Relaxed structures from a DFT study of Co on Si's site in Si2CN4 (Aea2)

They can include metastable forms and reference structures, such as a clean host or a free molecule. Learned potentials proposed many of the starting structures, and made any amorphous part.

A periodic cell (C12CoN48Si23, charge -1, atomic moments summing to 3.6 μB), relaxed in r2SCAN with forces of up to 0.16 eV/Å left:
84
Lattice="10.9346 0 0 5.4673 -6.963 -7.2743 5.4673 6.963 -7.2743" pbc="T T T"
C 16.41 0.024 -14.333
C 10.768 -0.11 -14.24
N 19.325 -1.186 -11.897
C 13.658 0.035 -11.85
C 19.148 0.007 -11.903
N 13.84 -1.159 -11.835
N 13.479 1.225 -11.795
N 18.961 1.195 -11.842
Si 7.702 -4.18 -9.745
Si 13.155 -4.135 -9.709
Si 15.912 -2.885 -9.705
Si 10.412 -2.809 -9.715
Si 11.465 2.847 -9.713
Si 16.941 2.761 -9.716
Si 8.702 4.126 -9.672
Si 14.235 4.15 -9.689
N 10.753 -1.17 -9.476
C 16.436 -0.065 -9.469
C 10.934 0.021 -9.488
N 16.566 1.135 -9.484
N 16.302 -1.26 -9.394
N 11.113 1.213 -9.442
N 17.107 -3.908 -9.094
N 11.644 -3.757 -8.957
N 8.905 -3.192 -8.972
N 14.385 -3.206 -8.952
N 12.979 3.213 -8.96
N 7.515 3.109 -8.944
N 15.731 3.715 -8.95
N 10.236 3.791 -8.946
Si 11.486 -4.117 -7.278
Si 8.744 -2.839 -7.288
Si 14.184 -2.752 -7.289
Si 7.692 2.787 -7.263
Si 13.138 2.841 -7.287
Si 15.912 4.084 -7.282
Si 10.399 4.164 -7.278
Co 5.888 -4.22 -7.241
N 13.529 -1.179 -7.232
N 8.381 -1.198 -7.062
C 13.542 0.023 -7.142
N 11.095 -5.744 -7.017
C 8.268 -0.002 -7.044
N 8.171 1.199 -6.964
N 13.535 1.224 -7.009
N 5.482 5.645 -6.984
N 10.793 5.791 -7.042
N 16.088 -5.882 -6.896
N 14.375 3.791 -6.555
N 7.594 -3.794 -6.511
N 13.002 -3.78 -6.53
N 10.284 -3.136 -6.537
N 15.656 -2.884 -6.477
N 6.16 3.071 -6.531
N 11.623 3.198 -6.538
N 8.875 3.825 -6.537
Si 7.664 -4.107 -4.861
Si 13.145 -4.139 -4.857
Si 10.411 -2.808 -4.85
Si 11.485 2.837 -4.857
Si 8.745 4.185 -4.857
Si 14.232 4.151 -4.883
Si 4.898 -2.743 -4.814
Si 6.027 2.809 -4.843
N 10.815 -1.188 -4.573
C 10.955 0.01 -4.622
N 11.095 1.207 -4.613
N 5.674 1.199 -4.521
C 5.449 0.02 -4.448
N 5.224 -1.155 -4.296
N 13.029 3.167 -4.157
N 11.619 -3.8 -4.111
N 6.144 -3.737 -4.108
N 3.397 -3.178 -4.066
N 8.895 -3.148 -4.09
N 7.536 3.205 -4.109
N 4.808 3.795 -4.12
N 10.261 3.815 -4.132
N 2.735 1.168 -2.284
C 2.763 -0.033 -2.205
C 8.239 0.002 -2.178
N 7.995 1.18 -2.221
N 2.798 -1.235 -2.075
N 8.478 -1.178 -2.084

A periodic cell (C12CoN48Si23, charge +1), relaxed in r2SCAN with forces of up to 0.24 eV/Å left:
84
Lattice="10.9346 0 0 5.4673 -6.963 -7.2743 5.4673 6.963 -7.2743" pbc="T T T"
C 10.836 -0.021 -14.31
C 16.419 -0.008 -14.305
N 19.269 -1.188 -11.864
C 13.668 -0.017 -11.907
C 19.135 0.011 -11.887
N 13.51 1.178 -11.916
N 19.006 1.208 -11.855
N 13.818 -1.21 -11.844
Si 7.72 -4.154 -9.696
Si 13.149 -4.167 -9.711
Si 10.437 -2.811 -9.713
Si 15.853 -2.798 -9.707
Si 11.469 2.812 -9.698
Si 16.947 2.813 -9.712
Si 8.739 4.146 -9.697
Si 14.198 4.134 -9.704
C 10.958 -0.004 -9.458
C 16.405 0.001 -9.454
N 10.832 -1.203 -9.412
N 16.224 -1.19 -9.405
N 11.086 1.193 -9.438
N 16.574 1.192 -9.438
N 11.631 -3.813 -8.969
N 17.123 -3.744 -8.976
N 8.916 -3.157 -8.973
N 14.356 -3.184 -8.958
N 7.524 3.169 -8.957
N 12.985 3.163 -8.952
N 10.256 3.79 -8.958
N 15.719 3.774 -8.964
Si 11.469 -4.163 -7.292
Si 8.753 -2.792 -7.311
Si 14.158 -2.795 -7.305
Si 7.685 2.82 -7.28
Si 13.131 2.824 -7.274
Si 10.415 4.143 -7.279
Si 15.86 4.085 -7.291
Co 5.951 -4.183 -7.248
N 16.233 5.748 -7.052
N 11.103 -5.776 -6.992
N 8.342 -1.198 -7.007
N 13.785 -1.188 -7.018
C 8.192 0 -7.038
C 13.664 0.013 -7.038
N 8.04 1.193 -7.007
N 13.531 1.207 -7.001
N 10.8 5.76 -7.005
N 5.342 -5.764 -6.908
N 7.554 -3.803 -6.541
N 12.985 -3.789 -6.534
N 10.244 -3.19 -6.536
N 15.717 -3.036 -6.535
N 6.164 3.179 -6.535
N 11.62 3.161 -6.523
N 8.899 3.791 -6.53
N 14.355 3.792 -6.526
Si 13.155 -4.136 -4.856
Si 10.41 -2.827 -4.857
Si 6.002 2.834 -4.856
Si 8.736 4.132 -4.851
Si 7.677 -4.161 -4.837
Si 4.96 -2.783 -4.816
Si 11.473 2.804 -4.846
Si 14.197 4.158 -4.846
N 10.776 -1.201 -4.622
C 5.474 0.022 -4.601
C 10.937 -0.007 -4.616
N 5.582 1.22 -4.594
N 5.362 -1.178 -4.543
N 11.097 1.187 -4.549
N 6.157 -3.797 -4.11
N 11.635 -3.79 -4.11
N 3.433 -3.156 -4.107
N 8.895 -3.187 -4.105
N 7.52 3.159 -4.109
N 12.994 3.16 -4.095
N 4.794 3.821 -4.118
N 10.26 3.789 -4.105
N 2.885 -1.196 -2.153
C 2.735 -0.003 -2.168
C 8.217 -0.015 -2.194
N 8.068 1.18 -2.176
N 8.373 -1.209 -2.145
N 2.574 1.192 -2.113

A periodic cell (C12CoN48Si23, charge +1, atomic moments summing to 1.8 μB), relaxed in r2SCAN with forces of up to 0.13 eV/Å left:
84
Lattice="10.9346 0 0 5.4673 -6.963 -7.2743 5.4673 6.963 -7.2743" pbc="T T T"
C 16.425 -0.013 -14.308
C 10.741 -0.029 -14.221
N 13.502 1.183 -11.951
N 19.268 -1.194 -11.868
C 13.669 -0.011 -11.924
C 19.131 0.005 -11.884
N 13.828 -1.202 -11.847
N 18.993 1.201 -11.84
Si 7.725 -4.15 -9.713
Si 13.147 -4.167 -9.715
Si 10.443 -2.805 -9.719
Si 15.864 -2.799 -9.708
Si 11.467 2.817 -9.705
Si 16.952 2.815 -9.713
Si 8.743 4.149 -9.698
Si 14.204 4.136 -9.708
C 10.957 0.001 -9.467
N 10.836 -1.197 -9.417
N 16.239 -1.195 -9.393
C 16.423 -0.003 -9.445
N 11.08 1.199 -9.45
N 16.596 1.187 -9.429
N 11.634 -3.803 -8.963
N 17.133 -3.746 -8.979
N 8.919 -3.158 -8.977
N 14.365 -3.194 -8.961
N 7.524 3.181 -8.959
N 12.986 3.167 -8.961
N 10.259 3.794 -8.955
N 15.72 3.764 -8.962
Si 11.485 -4.169 -7.287
Si 8.774 -2.776 -7.313
Si 14.182 -2.801 -7.3
Si 7.681 2.827 -7.285
Si 13.128 2.816 -7.283
Si 10.415 4.141 -7.275
Si 15.862 4.09 -7.288
Co 5.957 -4.213 -7.241
C 13.641 0.001 -7.053
N 11.105 -5.78 -7.002
N 8.376 -1.181 -7.009
N 13.744 -1.2 -7.038
C 8.212 0.014 -7.041
N 8.05 1.204 -7.011
N 13.519 1.197 -7.016
N 5.288 5.735 -7.024
N 10.809 5.755 -7.003
N 5.23 -5.777 -6.836
N 7.562 -3.768 -6.56
N 13.002 -3.8 -6.538
N 10.261 -3.189 -6.542
N 15.722 -3.003 -6.528
N 6.164 3.173 -6.531
N 11.621 3.157 -6.523
N 8.894 3.792 -6.535
N 14.355 3.771 -6.533
Si 7.674 -4.152 -4.858
Si 13.153 -4.143 -4.857
Si 10.41 -2.826 -4.86
Si 6.009 2.828 -4.853
Si 8.745 4.14 -4.86
Si 14.208 4.157 -4.857
Si 4.948 -2.787 -4.821
Si 11.479 2.805 -4.843
N 10.771 -1.199 -4.617
C 5.466 0.018 -4.586
C 10.936 -0.005 -4.613
N 5.585 1.216 -4.591
N 5.342 -1.18 -4.517
N 11.099 1.188 -4.544
N 6.162 -3.787 -4.115
N 11.632 -3.788 -4.112
N 3.427 -3.163 -4.101
N 8.895 -3.195 -4.108
N 7.53 3.166 -4.114
N 13.013 3.153 -4.114
N 4.802 3.818 -4.122
N 10.263 3.794 -4.105
N 8.377 -1.207 -2.152
C 2.728 0 -2.16
C 8.218 -0.014 -2.197
N 8.063 1.18 -2.178
N 2.894 -1.191 -2.143
N 2.554 1.194 -2.104

A periodic cell (C12CoN48Si23, charge +1, atomic moments summing to 3.5 μB), relaxed in r2SCAN with forces of up to 0.26 eV/Å left:
84
Lattice="10.9346 0 0 5.4673 -6.963 -7.2743 5.4673 6.963 -7.2743" pbc="T T T"
C 10.88 -0.095 -14.265
C 16.408 -0.012 -14.31
N 13.476 1.2 -11.954
N 13.823 -1.184 -11.861
N 19.274 -1.185 -11.874
C 13.652 0.007 -11.933
C 19.134 0.013 -11.889
N 18.991 1.208 -11.842
Si 7.723 -4.164 -9.739
Si 13.154 -4.158 -9.711
Si 10.442 -2.805 -9.716
Si 15.862 -2.795 -9.719
Si 11.457 2.821 -9.698
Si 16.942 2.805 -9.718
Si 8.722 4.142 -9.679
Si 14.201 4.143 -9.703
C 10.954 0.001 -9.457
N 10.821 -1.196 -9.404
N 16.24 -1.197 -9.385
C 16.419 -0.006 -9.446
N 11.088 1.198 -9.443
N 16.589 1.182 -9.435
N 11.639 -3.8 -8.961
N 17.131 -3.758 -9.045
N 8.919 -3.181 -8.981
N 14.367 -3.185 -8.954
N 12.975 3.186 -8.958
N 15.708 3.739 -8.959
N 7.507 3.167 -8.948
N 10.242 3.786 -8.946
Co 5.966 -4.173 -7.292
Si 11.482 -4.169 -7.286
Si 8.782 -2.796 -7.318
Si 14.162 -2.781 -7.291
Si 7.679 2.803 -7.28
Si 13.121 2.831 -7.282
Si 10.399 4.143 -7.272
Si 15.873 4.05 -7.29
N 13.707 -1.18 -7.075
C 13.626 0.022 -7.071
N 5.407 5.667 -7.068
N 11.098 -5.78 -7.009
N 8.382 -1.198 -7.029
C 8.226 -0.003 -7.048
N 8.073 1.188 -7.009
N 13.533 1.22 -7.011
N 10.782 5.759 -6.999
N 5.387 -5.849 -6.889
N 12.994 -3.793 -6.534
N 7.562 -3.744 -6.532
N 10.268 -3.186 -6.541
N 15.663 -3.035 -6.473
N 6.157 3.122 -6.524
N 11.612 3.167 -6.527
N 8.877 3.792 -6.534
N 14.354 3.793 -6.544
Si 13.142 -4.137 -4.851
Si 10.403 -2.82 -4.859
Si 8.737 4.152 -4.861
Si 14.215 4.167 -4.867
Si 7.655 -4.127 -4.842
Si 4.918 -2.771 -4.792
Si 6.007 2.824 -4.836
Si 11.477 2.814 -4.848
N 10.767 -1.19 -4.622
C 10.933 0.003 -4.616
N 5.328 -1.172 -4.473
C 5.46 0.024 -4.543
N 5.589 1.22 -4.543
N 11.096 1.198 -4.548
N 6.141 -3.775 -4.103
N 11.62 -3.787 -4.112
N 3.402 -3.16 -4.078
N 8.886 -3.181 -4.104
N 7.529 3.178 -4.11
N 13.023 3.155 -4.137
N 4.804 3.829 -4.122
N 10.258 3.808 -4.117
C 2.725 -0.009 -2.158
C 8.238 -0.003 -2.187
N 8.08 1.19 -2.17
N 2.879 -1.2 -2.12
N 8.404 -1.196 -2.138
N 2.563 1.186 -2.122

A periodic cell (C12CoN48Si23, charge +3), relaxed in r2SCAN with forces of up to 0.20 eV/Å left:
84
Lattice="10.9346 0 0 5.4673 -6.963 -7.2743 5.4673 6.963 -7.2743" pbc="T T T"
C 21.771 -0.023 -14.427
C 16.428 -0.03 -14.29
N 13.44 1.151 -12.03
C 13.657 -0.033 -11.939
C 19.142 0.024 -11.855
N 13.864 -1.212 -11.807
N 19.267 -1.176 -11.819
N 19.022 1.223 -11.827
Si 13.125 -4.179 -9.698
Si 7.707 -4.149 -9.686
Si 10.429 -2.805 -9.691
Si 15.829 -2.8 -9.708
Si 11.471 2.814 -9.675
Si 16.968 2.813 -9.708
Si 14.209 4.118 -9.695
Si 8.751 4.162 -9.682
N 10.738 -1.185 -9.35
N 16.135 -1.18 -9.362
C 10.951 0 -9.405
C 16.435 -0.01 -9.43
N 11.163 1.185 -9.384
N 16.727 1.157 -9.419
N 17.138 -3.664 -8.953
N 11.629 -3.788 -8.939
N 8.919 -3.199 -8.95
N 14.36 -3.23 -8.938
N 7.512 3.229 -8.939
N 12.969 3.212 -8.931
N 15.706 3.697 -8.942
N 10.247 3.769 -8.932
Co 5.935 -4.158 -7.252
Si 11.479 -4.177 -7.267
Si 8.763 -2.793 -7.295
Si 14.154 -2.788 -7.289
Si 7.665 2.833 -7.268
Si 13.133 2.839 -7.258
Si 15.851 4.08 -7.277
N 16.25 -5.761 -7.171
Si 10.408 4.117 -7.248
N 13.788 -1.177 -7.056
C 8.212 0.008 -7.051
C 13.673 0.026 -7.06
N 7.969 1.184 -7.055
N 16.247 5.747 -7.084
N 11.181 -5.808 -6.987
N 8.46 -1.174 -6.993
N 13.554 1.221 -7.019
N 10.744 5.749 -6.98
N 12.985 -3.772 -6.511
N 7.504 -3.728 -6.525
N 10.229 -3.242 -6.516
N 15.709 -3.042 -6.509
N 6.155 3.183 -6.514
N 11.624 3.153 -6.499
N 8.896 3.756 -6.508
N 14.35 3.812 -6.507
Si 7.651 -4.173 -4.835
Si 13.162 -4.122 -4.835
Si 10.394 -2.852 -4.843
Si 4.962 -2.774 -4.794
Si 5.993 2.842 -4.836
Si 11.478 2.791 -4.824
Si 8.73 4.121 -4.836
Si 14.201 4.174 -4.827
N 10.718 -1.211 -4.627
C 5.479 0.028 -4.594
C 10.939 -0.026 -4.606
N 5.545 1.229 -4.588
N 5.415 -1.179 -4.543
N 11.155 1.159 -4.52
N 6.141 -3.812 -4.089
N 11.637 -3.788 -4.099
N 8.884 -3.225 -4.09
N 3.428 -3.117 -4.09
N 7.514 3.148 -4.091
N 13 3.166 -4.079
N 4.799 3.84 -4.094
N 10.249 3.764 -4.09
C 8.23 -0.025 -2.184
N 7.955 1.147 -2.158
N 2.996 -1.157 -2.097
N 8.512 -1.197 -2.137
C 2.708 0.009 -2.113
N 2.416 1.181 -2.045

A periodic cell (C12CoN48Si23, charge +3, atomic moments summing to 1.5 μB), relaxed in r2SCAN with forces of up to 0.18 eV/Å left:
84
Lattice="10.9346 0 0 5.4673 -6.963 -7.2743 5.4673 6.963 -7.2743" pbc="T T T"
C 10.858 -0.027 -14.387
C 16.442 -0.034 -14.298
C 13.653 -0.033 -11.96
N 13.478 1.158 -12.047
C 19.153 0.033 -11.873
N 13.821 -1.22 -11.84
N 19.289 -1.165 -11.835
N 19.027 1.232 -11.849
Si 13.122 -4.187 -9.711
Si 7.712 -4.143 -9.701
Si 10.427 -2.813 -9.705
Si 15.818 -2.792 -9.715
Si 11.464 2.812 -9.698
Si 16.964 2.813 -9.71
Si 14.204 4.113 -9.707
Si 8.749 4.167 -9.693
N 10.775 -1.197 -9.368
N 16.142 -1.183 -9.367
C 10.97 -0.009 -9.424
C 16.432 -0.01 -9.441
N 11.168 1.179 -9.404
N 16.707 1.159 -9.445
N 11.622 -3.805 -8.955
N 17.125 -3.682 -8.957
N 8.908 -3.171 -8.965
N 14.348 -3.226 -8.951
N 15.704 3.71 -8.953
N 7.516 3.222 -8.948
N 12.967 3.194 -8.944
N 10.247 3.765 -8.946
Si 11.478 -4.176 -7.281
Si 8.776 -2.777 -7.31
Si 14.145 -2.785 -7.308
Si 7.662 2.833 -7.28
Si 13.131 2.836 -7.266
Si 10.403 4.118 -7.267
Si 15.846 4.075 -7.288
Co 5.944 -4.154 -7.24
N 13.79 -1.174 -7.055
C 13.67 0.027 -7.062
N 16.219 5.746 -7.108
N 5.406 -5.767 -7.025
N 11.205 -5.814 -6.989
N 8.468 -1.165 -6.994
C 8.22 0.016 -7.045
N 7.981 1.193 -7.042
N 13.543 1.221 -7.023
N 10.75 5.746 -6.992
N 12.982 -3.77 -6.525
N 7.519 -3.721 -6.537
N 10.232 -3.245 -6.527
N 15.7 -3.037 -6.525
N 6.154 3.188 -6.525
N 11.619 3.158 -6.512
N 8.891 3.768 -6.521
N 14.341 3.813 -6.518
Si 10.399 -2.849 -4.859
Si 7.659 -4.172 -4.846
Si 13.16 -4.116 -4.849
Si 4.96 -2.775 -4.803
Si 5.985 2.836 -4.85
Si 11.474 2.8 -4.834
Si 8.724 4.117 -4.845
Si 14.199 4.177 -4.837
N 5.42 -1.182 -4.571
N 10.729 -1.208 -4.649
C 5.477 0.025 -4.615
C 10.944 -0.022 -4.627
N 5.537 1.226 -4.601
N 11.159 1.163 -4.545
N 6.144 -3.814 -4.11
N 11.636 -3.783 -4.104
N 8.887 -3.217 -4.103
N 3.426 -3.121 -4.102
N 7.509 3.143 -4.104
N 12.99 3.18 -4.091
N 4.792 3.833 -4.107
N 10.245 3.767 -4.097
C 8.205 -0.038 -2.188
N 7.958 1.14 -2.169
N 2.999 -1.153 -2.123
N 8.462 -1.215 -2.141
C 2.723 0.017 -2.136
N 2.441 1.192 -2.075

A periodic cell (C12CoN48Si23, charge -3, atomic moments summing to 1.9 μB), relaxed in r2SCAN with forces of up to 0.17 eV/Å left:
84
Lattice="10.9346 0 0 5.4673 -6.963 -7.2743 5.4673 6.963 -7.2743" pbc="T T T"
C 16.4 0.043 -14.355
C 10.737 -0.163 -13.937
N 19.383 -1.213 -11.91
N 13.842 -1.123 -11.86
C 19.13 -0.033 -11.916
C 13.628 0.069 -11.849
N 18.826 1.131 -11.84
N 13.428 1.252 -11.758
Si 7.685 -4.184 -9.733
Si 13.188 -4.105 -9.712
Si 15.952 -2.904 -9.68
Si 10.423 -2.825 -9.735
Si 16.933 2.779 -9.712
Si 11.472 2.871 -9.737
Si 8.709 4.108 -9.695
Si 14.235 4.149 -9.699
N 10.767 -1.168 -9.573
C 10.938 0.027 -9.563
C 16.433 -0.049 -9.473
N 11.101 1.223 -9.499
N 16.532 1.16 -9.464
N 16.328 -1.244 -9.432
N 17.101 -3.954 -9.138
N 11.668 -3.747 -8.966
N 8.927 -3.201 -8.991
N 14.389 -3.155 -8.967
N 7.519 3.103 -8.951
N 12.983 3.206 -8.961
N 10.235 3.787 -8.942
N 15.738 3.755 -8.949
Si 11.508 -4.091 -7.285
Si 8.744 -2.863 -7.297
Si 14.207 -2.723 -7.287
N 13.373 -1.195 -7.319
Si 7.707 2.785 -7.27
Si 13.128 2.828 -7.29
Si 15.934 4.1 -7.259
Si 10.399 4.173 -7.283
Co 5.765 -4.382 -7.197
N 8.46 -1.176 -7.151
C 13.429 0 -7.183
N 11.084 -5.725 -7.054
C 8.34 0.014 -7.093
N 10.784 5.808 -7.055
N 8.258 1.22 -6.978
N 13.464 1.2 -7.003
N 5.545 5.592 -6.851
N 14.378 3.753 -6.565
N 7.62 -3.782 -6.533
N 13.03 -3.804 -6.54
N 10.32 -3.103 -6.547
N 15.651 -2.672 -6.494
N 6.165 3.005 -6.546
N 11.622 3.219 -6.533
N 8.873 3.85 -6.543
N 5.099 -5.967 -6.431
Si 13.153 -4.174 -4.869
Si 7.633 -4.073 -4.918
Si 10.417 -2.807 -4.853
Si 4.895 -2.719 -4.857
Si 6.057 2.779 -4.851
Si 14.252 4.111 -4.897
Si 8.752 4.221 -4.859
Si 11.484 2.859 -4.844
N 10.803 -1.176 -4.555
C 10.938 0.024 -4.629
N 11.065 1.221 -4.65
N 5.807 1.158 -4.487
C 5.449 0.01 -4.376
N 5.11 -1.131 -4.185
N 13.043 3.144 -4.171
N 11.633 -3.794 -4.112
N 6.162 -3.65 -4.097
N 3.42 -3.253 -4.07
N 8.908 -3.149 -4.094
N 7.556 3.22 -4.116
N 4.818 3.737 -4.129
N 10.268 3.852 -4.14
N 2.777 1.154 -2.323
C 2.772 -0.047 -2.245
C 8.249 0.017 -2.183
N 8.049 1.205 -2.216
N 2.777 -1.255 -2.127
N 8.434 -1.175 -2.102

A periodic cell (C12CoN48Si23, charge -2, atomic moments summing to 2.8 μB), relaxed in r2SCAN:
84
Lattice="10.9346 0 0 5.4673 -6.963 -7.2743 5.4673 6.963 -7.2743" pbc="T T T"
C 16.399 0.034 -14.34
C 10.745 -0.142 -14.166
N 19.338 -1.192 -11.909
N 13.844 -1.149 -11.851
C 19.147 -0.001 -11.91
C 13.643 0.043 -11.826
N 18.933 1.182 -11.838
N 13.446 1.226 -11.723
Si 7.692 -4.179 -9.744
Si 13.169 -4.12 -9.707
Si 15.927 -2.897 -9.703
Si 10.413 -2.811 -9.718
Si 16.942 2.769 -9.712
Si 11.469 2.86 -9.726
Si 8.707 4.123 -9.675
Si 14.24 4.153 -9.691
N 10.745 -1.161 -9.506
C 16.428 -0.058 -9.478
C 10.929 0.03 -9.509
N 16.56 1.145 -9.481
N 11.106 1.223 -9.454
N 16.291 -1.25 -9.419
N 17.102 -3.929 -9.138
N 11.655 -3.746 -8.96
N 8.914 -3.202 -8.977
N 14.389 -3.187 -8.954
N 12.98 3.219 -8.963
N 7.523 3.101 -8.945
N 15.738 3.733 -8.95
N 10.241 3.796 -8.946
Si 11.495 -4.102 -7.28
Si 8.74 -2.879 -7.284
Si 14.19 -2.737 -7.285
N 13.461 -1.178 -7.274
Si 7.7 2.77 -7.265
Si 13.138 2.845 -7.292
Si 15.933 4.091 -7.271
Si 10.398 4.168 -7.281
Co 5.849 -4.254 -7.235
C 13.494 0.02 -7.167
N 8.392 -1.215 -7.086
C 8.282 -0.02 -7.057
N 11.09 -5.734 -7.039
N 8.198 1.186 -6.969
N 13.504 1.222 -7.017
N 10.775 5.801 -7.035
N 5.541 5.611 -6.905
N 16.007 -5.933 -6.813
N 14.381 3.783 -6.561
N 7.635 -3.847 -6.509
N 13.011 -3.786 -6.532
N 10.305 -3.116 -6.538
N 15.647 -2.804 -6.479
N 6.163 3.028 -6.537
N 11.627 3.214 -6.539
N 8.875 3.822 -6.54
Si 7.665 -4.104 -4.872
Si 13.154 -4.143 -4.86
Si 10.42 -2.805 -4.85
Si 11.488 2.85 -4.856
Si 14.242 4.141 -4.891
Si 8.746 4.194 -4.861
Si 4.9 -2.726 -4.829
Si 6.035 2.805 -4.843
N 10.809 -1.18 -4.557
C 10.952 0.018 -4.627
N 11.09 1.214 -4.643
N 5.7 1.199 -4.484
C 5.45 0.024 -4.403
N 5.202 -1.144 -4.237
N 13.04 3.159 -4.169
N 11.63 -3.797 -4.109
N 6.149 -3.712 -4.113
N 3.405 -3.191 -4.065
N 8.908 -3.147 -4.089
N 7.544 3.206 -4.11
N 4.814 3.791 -4.123
N 10.264 3.832 -4.145
N 2.75 1.161 -2.31
C 2.766 -0.038 -2.219
C 8.247 0.011 -2.177
N 8.003 1.189 -2.217
N 2.793 -1.242 -2.082
N 8.478 -1.171 -2.091

A periodic cell (C12CoN48Si23, atomic moments summing to 0.9 μB), relaxed in r2SCAN with forces of up to 0.13 eV/Å left:
84
Lattice="10.9346 0 0 5.4673 -6.963 -7.2743 5.4673 6.963 -7.2743" pbc="T T T"
C 16.417 -0.009 -14.316
C 10.743 -0.019 -14.146
N 13.821 -1.203 -11.853
N 19.28 -1.193 -11.875
C 13.663 -0.009 -11.899
C 19.124 0.004 -11.88
N 13.499 1.185 -11.885
N 18.958 1.195 -11.821
Si 13.152 -4.159 -9.715
Si 7.704 -4.136 -9.708
Si 10.442 -2.809 -9.72
Si 15.882 -2.806 -9.699
Si 11.476 2.822 -9.711
Si 16.95 2.825 -9.713
Si 14.211 4.136 -9.71
Si 8.747 4.151 -9.704
C 10.964 0.003 -9.476
C 16.38 0.018 -9.463
N 11.083 1.202 -9.452
N 10.845 -1.196 -9.436
N 16.185 -1.169 -9.429
N 16.561 1.21 -9.435
N 11.638 -3.8 -8.964
N 17.13 -3.749 -9.004
N 8.925 -3.159 -8.979
N 14.366 -3.193 -8.963
N 7.53 3.18 -8.96
N 12.996 3.163 -8.96
N 10.264 3.793 -8.955
N 15.731 3.793 -8.962
Co 5.944 -4.262 -7.251
Si 11.484 -4.158 -7.286
Si 8.754 -2.809 -7.307
Si 14.199 -2.814 -7.295
Si 7.683 2.816 -7.287
Si 13.143 2.811 -7.281
Si 10.418 4.139 -7.276
Si 15.88 4.123 -7.285
C 8.21 -0.001 -7.051
C 13.64 -0.008 -7.052
N 11.094 -5.776 -7.015
N 8.365 -1.196 -7.022
N 13.738 -1.209 -7.035
N 8.057 1.193 -7.016
N 13.525 1.191 -7.01
N 5.333 5.744 -6.998
N 10.805 5.758 -7.006
N 5.169 -5.781 -6.69
N 7.577 -3.819 -6.562
N 13.002 -3.807 -6.539
N 10.266 -3.179 -6.546
N 15.727 -3.026 -6.536
N 6.167 3.167 -6.536
N 11.631 3.164 -6.528
N 8.898 3.785 -6.536
N 14.365 3.779 -6.539
Si 7.675 -4.151 -4.871
Si 13.153 -4.142 -4.857
Si 10.409 -2.82 -4.866
Si 6.016 2.821 -4.858
Si 8.752 4.144 -4.858
Si 14.216 4.153 -4.863
Si 4.954 -2.795 -4.846
Si 11.485 2.816 -4.844
N 10.763 -1.19 -4.618
C 5.463 0.013 -4.581
C 10.932 0.003 -4.621
N 5.596 1.211 -4.588
N 11.095 1.197 -4.564
N 5.322 -1.181 -4.506
N 6.171 -3.774 -4.112
N 11.635 -3.771 -4.112
N 3.436 -3.174 -4.104
N 8.9 -3.197 -4.108
N 7.537 3.165 -4.117
N 13.021 3.154 -4.122
N 4.81 3.814 -4.126
N 10.269 3.802 -4.109
N 2.901 -1.19 -2.157
N 8.35 -1.211 -2.159
C 2.751 0.007 -2.176
C 8.203 -0.015 -2.202
N 8.051 1.179 -2.184
N 2.594 1.201 -2.128

A periodic cell (C12CoN48Si23, atomic moments summing to 2.7 μB), relaxed in r2SCAN with forces of up to 0.20 eV/Å left:
84
Lattice="10.9346 0 0 5.4673 -6.963 -7.2743 5.4673 6.963 -7.2743" pbc="T T T"
C 16.397 0.01 -14.325
C 10.863 -0.084 -14.148
N 13.868 -1.189 -11.86
N 19.311 -1.186 -11.869
C 13.659 -0.002 -11.869
C 19.13 0.007 -11.89
N 13.445 1.183 -11.812
N 18.943 1.194 -11.846
Si 7.723 -4.159 -9.73
Si 13.156 -4.143 -9.706
Si 10.431 -2.797 -9.722
Si 15.889 -2.827 -9.702
Si 11.464 2.842 -9.717
Si 16.942 2.798 -9.72
Si 8.721 4.134 -9.69
Si 14.216 4.145 -9.713
N 10.797 -1.175 -9.453
C 10.945 0.021 -9.481
C 16.421 -0.018 -9.466
N 16.555 1.179 -9.453
N 16.282 -1.214 -9.418
N 11.089 1.217 -9.447
N 11.638 -3.774 -8.968
N 17.131 -3.812 -9.022
N 8.917 -3.171 -8.976
N 14.374 -3.178 -8.963
N 7.516 3.144 -8.951
N 12.98 3.201 -8.966
N 10.247 3.8 -8.953
N 15.725 3.758 -8.961
Co 5.94 -4.223 -7.255
Si 11.488 -4.14 -7.292
Si 8.758 -2.821 -7.301
Si 14.175 -2.759 -7.294
Si 7.686 2.791 -7.278
Si 13.139 2.838 -7.291
Si 15.891 4.08 -7.288
Si 10.408 4.153 -7.278
N 13.588 -1.176 -7.144
C 13.581 0.028 -7.106
N 11.075 -5.757 -7.032
N 8.33 -1.219 -7.014
C 8.21 -0.02 -7.042
N 8.091 1.178 -7.006
N 13.558 1.231 -7.015
N 5.431 5.679 -7.017
N 10.78 5.777 -7.008
N 5.299 -5.845 -6.74
N 7.602 -3.841 -6.552
N 13 -3.791 -6.537
N 10.278 -3.157 -6.547
N 15.663 -2.953 -6.505
N 6.162 3.114 -6.531
N 11.629 3.184 -6.532
N 8.89 3.784 -6.537
N 14.366 3.803 -6.547
Si 7.658 -4.153 -4.861
Si 13.142 -4.139 -4.86
Si 10.402 -2.819 -4.863
Si 11.493 2.817 -4.854
Si 8.754 4.147 -4.861
Si 14.229 4.162 -4.868
Si 4.908 -2.769 -4.836
Si 6.022 2.813 -4.844
N 10.759 -1.191 -4.591
C 10.948 -0.002 -4.62
N 11.133 1.19 -4.586
C 5.444 0.021 -4.518
N 5.626 1.211 -4.537
N 5.257 -1.165 -4.42
N 6.147 -3.753 -4.12
N 11.622 -3.783 -4.115
N 3.408 -3.181 -4.083
N 8.888 -3.19 -4.112
N 7.539 3.182 -4.109
N 13.028 3.166 -4.135
N 4.815 3.814 -4.126
N 10.268 3.784 -4.111
N 8.418 -1.188 -2.16
C 2.739 -0.016 -2.185
C 8.233 0.003 -2.199
N 2.627 1.184 -2.178
N 8.05 1.193 -2.177
N 2.845 -1.215 -2.127
